Calculations on a (101)-oriented film of CaCo2As2 (slab thickness of about 7 Å, indexed in the ordered cell, As atoms nearest the surface replaced with Sb) with LDA yield a work function of 4.64 eV.
With PBEsol, we obtain for ordered Zr0.5Ti0.5N (010) in Pmmn, #59 (slab thickness = 6.7 Å) a work function of 2.71 eV.
Calculations on TiAg (110) in P4/nmm, #129 (slab thickness = 6.0 Å) with r2SCAN yield a work function of 4.05 eV.
With r2SCAN, we obtain for the (10-10) surface of ThRhAl in P-62m (6.1 Å film) a work function of 2.77 eV.
With LDA, we obtain for Ti3Cu2Al (010) in Pmmn, #59 (slab thickness = 4.2 Å) a work function of 4.19 eV.
With LDA, we obtain for NaLiTi2O4 (010) in C2/m, #12 (slab thickness = 4.4 Å) a work function of 2.62 eV.
Calculations on an atomically thin sheet of WHfSe4 in Cm, #8 (2L) with rev-vdW-DF2 yield a work function of 5.76 eV.
Calculations on an atomically thin sheet of manganese phosphorus trisulfide (MnPS3) in C2/m, #12 (1 ML) with PBE (remark: not the ground state) yield a work function of 5.17 eV. In experiments on MnPS3 (layered MPS3 structure, C2/m), the work function is 5.45 eV (few layers, 13 layers, (001) face, ARPES secondary electron cutoff).
Calculations on the (10-10) surface of ReRu in R-3m (4.7 Å film) with vdW-DF-C09 yield a work function of 4.73 eV.
Calculations on TiTaSi4 (110) in F222, #22 (slab thickness = 8.3 Å) with r2SCAN yield a work function of 4.19 eV.
Calculations on Y2AlSi2 (100) in Immm, #71 (slab thickness = 6.1 Å) with PBE yield a work function of 3.61 eV.
With r2SCAN, we obtain for ordered In0.5Ga0.5N (11-20) in R-3m, #166 (slab thickness = 7.8 Å) a work function of 4.57 eV.